DFT results

Ti2Sn (P63/mmc), +3% biaxial strain in the (0001) plane; r2SCAN meta-GGA; mean atomic volume: 19.1 Å³ per atom; vs lab value: unstrained Ti2Sn (P63/mmc): volume 17.81 Å³/atom (diffraction)
RbLiZnF6 (P312, no. 149), uniaxially strained by +0.75% along [0001]; PET-OMAD-S (machine-learned potential); mean atomic volume: 15.7 Å³ per atom
PbCdSSe (P63mc, no. 186), at p = 1 GPa; DFT-LDA; mean atomic volume: 26.1 Å³ per atom
LaAuGa6 (P4/mmm, no. 123); optB88-vdW; mean atomic volume: 20.3 Å³ per atom
MgPt5 (Cmmm, no. 65), uniaxially strained by +0.75% along [100]; HISS; mean atomic volume: 15.0 Å³ per atom
TiIrP (F-43m, no. 216), at p = 2 GPa; HISS; mean atomic volume: 15.5 Å³ per atom
BaCoNiP2 (I-4m2); r²SCAN+rVV10; mean atomic volume: 17.8 Å³ per atom
La4Sb2S3 (P-3m1, no. 164); r²SCAN+D3(BJ); mean atomic volume: 31.8 Å³ per atom
KMg4As3 (R-3m, no. 166); HSE06 hybrid DFT; mean atomic volume: 25.2 Å³ per atom
Cs2Cd2OSe2 (C2/m); HSE06 hybrid DFT; mean atomic volume: 30.1 Å³ per atom
MgHf2C (R3m); optB88-vdW; mean atomic volume: 18.2 Å³ per atom
MgZnS2 (I-42d, no. 122), uniaxially strained by +2% along [110]; HISS; mean atomic volume: 21.2 Å³ per atom
Y2Sc2CAs2 (I4/mmm, no. 139); PET-OMAD-S (machine-learned potential); mean atomic volume: 19.7 Å³ per atom
cubic BaFeO3 (Pm-3m), at 3 GPa; PET-OMat-S (machine-learned potential); mean atomic volume: 12.8 Å³ per atom; vs lab value: BaFeO3 (R3m) at ambient pressure: volume 13.08 Å³/atom (293 K, diffraction)
Cs2K2Cd2Te3Se (C2, no. 5); r2SCAN meta-GGA; mean atomic volume: 39.9 Å³ per atom
cotunnite-type plumbous bromide (Pnma, no. 62), at p = 4 GPa; PET-OMAD-S (machine-learned potential); mean atomic volume: 26.5 Å³ per atom; vs lab value: PbBr2 (Pnma) at ambient pressure: volume 30.34 Å³/atom (diffraction)
In3NPAs (P3m1, no. 156), at p = 2 GPa; rMS-RPBEl; mean atomic volume: 22.9 Å³ per atom
Mo2SiGe3 (Cm, no. 8); PET-OMAD-S (machine-learned potential); mean atomic volume: 14.4 Å³ per atom
Li2Zn2AsP (Cm, no. 8); r2SCAN meta-GGA; mean atomic volume: 15.8 Å³ per atom
Ga2Al2N3As (P3m1), at 5 GPa; DFT (PBEsol); mean atomic volume: 12.7 Å³ per atom
AlSiCN (P3m1, no. 156); DFT-LDA; mean atomic volume: 10.2 Å³ per atom
CrRh2Sn (I4/mmm, no. 139); r2SCAN meta-GGA; mean atomic volume: 15.1 Å³ per atom
WPt5 (P-62m, no. 189), uniaxially strained by +1% along [1-100]; EAM (force field); mean atomic volume: 15.7 Å³ per atom
Zr2Al (I4/mmm, no. 139); DFT (PBEsol); mean atomic volume: 20.1 Å³ per atom